First-principles data

WC predicts that zinc-blende MgSe in F-43m has a calculated band gap E$_g$ of 2.5 eV. In experiments on it, the band gap is 4.05 eV (zinc blende, 300 K).

PBEsol predicts that AsBr2SbSn4 in P2/m (lattice fixed to that of Pb4AsSbBr2) has a calculated band gap E$_g$ of 0.0 eV.

HSE06 gives Sr2PBr in I41/amd a calculated band gap E$_g$ of 2.0 eV.

LDA gives C$_4$SiTi$_2$V in P3m1 (with the lattice vectors of WTi$_2$SiC$_4$) a calculated band gap E$_g$ of 0.0 eV.

HSE06 predicts that Ba2BiTaO6 in C2/m has a calculated band gap E$_g$ of 3.5 eV. When Ba2BiTaO6 (R-3) is measured, the band gap is 3.2 eV (film, 40 nm, optical absorption).

PBEsol gives CaCuNiGa2 in I-4m2 a calculated band gap E$_g$ of 0.0 eV.

evGW0@r2SCAN gives Al4CSO3 in Cmc21 a calculated band gap E$_g$ of 6.1 eV.

HSE06 gives ordered In$_{0.4}$Ga$_{0.4}$Al$_{0.2}$As in I-4m2 (biaxially strained by +1.6% in the (001) plane, cell otherwise fixed) a calculated band gap E$_g$ of 0.9 eV.

HSE06 gives AgCuIn$_3$La in P-6m2 a calculated band gap E$_g$ of 0.0 eV.

PBEsol gives Mg2Si2P3As in C2 a calculated band gap E$_g$ of 1.1 eV.

PBEsol+DMFT gives ErFe2Si2 in I4/mmm, #139 (remark: 4f levels left out) a calculated band gap E$_g$ of 0.0 eV.

PBEsol+DMFT gives LaPdIrGe2 in I-4m2 a calculated band gap E$_g$ of 0.0 eV.

PBEsol+U predicts that Cl$_6$KV in F-43m has a calculated band gap E$_g$ of 0.9 eV.

HSE06 gives AlNTi$_2$ in P6$_3$/mmc a calculated band gap E$_g$ of 0.0 eV. Measurements on it find a band gap of 0 eV (MAX phase, a metal, no gap).

HSE06 gives Cu$_3$Se$_2$TaTe$_2$ in Cmm2 a calculated band gap E$_g$ of 1.9 eV.

SCAN predicts that CuSi2P3 in Imm2 (-2% biaxial strain in the (100) plane) has a calculated band gap E$_g$ of 0.0 eV.

mTASK gives Mo$_3$S$_3$Se$_2$Te in Cm (biaxially strained by +1.5% in the (001) plane, cell otherwise fixed) a calculated band gap E$_g$ of 0.9 eV.

M06-HF predicts that CaCd$_2$Sb$_2$ in P-3m1 (P = 4 GPa) has a calculated band gap E$_g$ of 5.3 eV.

rev-vdW-DF2 predicts that PdZnZr$_2$ in P4/mmm has a calculated band gap E$_g$ of 0.0 eV.

HSE06 predicts that quaternary Heusler CoMnNiSn ((001)-plane biaxial strain: +1%) has a calculated band gap E$_g$ of 0.0 eV.

DD-RSH-CAM predicts that Se$_4$SnZn$_2$ in I-4 (P = 6 GPa) has a calculated band gap E$_g$ of 2.1 eV.

HSE06 predicts that InMg$_4$NbO$_8$ in F-43m has a calculated band gap E$_g$ of 4.8 eV.

r²SCAN predicts that C$_2$Mn in P6/mmm (with the lattice vectors of MnB$_2$) has a calculated band gap E$_g$ of 0.0 eV.

OFR2 predicts that GeNi in P4/nmm (with the lattice vectors of NiSi) has a calculated band gap E$_g$ of 0.0 eV.